{"compound": "3R-AgGaO2", "method": "r²SCAN", "calculated band gap E_g [eV]": 1.07, "experimental value": "band gap 2.5 eV (3-layer polytype, powder, diffuse reflectance)"}
{"compound": "La2NiGa", "space_group": "Amm2, #38", "method": "HSE", "calculated band gap E_g [eV]": 0.00}
{"compound": "ScMoV4", "space_group": "F-43m, #216", "method": "HSE", "calculated band gap E_g [eV]": 0.00}
{"compound": "MoSeTe", "space_group": "P-3m1, #164", "system": "at the lattice parameters of ZrSeTe", "method": "r²SCAN+rVV10", "calculated band gap E_g [eV]": 0.00}
{"compound": "KCsAl2Si2", "space_group": "P4mm", "method": "HSE", "calculated band gap E_g [eV]": 0.00}
{"compound": "FeRu2Co3Ga6", "space_group": "C2/m, #12", "method": "r²SCAN+rVV10", "calculated band gap E_g [eV]": 0.00}
{"compound": "AuPdIn2", "space_group": "Pm, #6", "method": "HSE", "calculated band gap E_g [eV]": 0.00}
{"compound": "InAl4Sb5", "space_group": "I-4m2, #119", "system": "-2.4% (001) biaxial strain", "method": "GGA-PBEsol", "calculated band gap E_g [eV]": 0.87}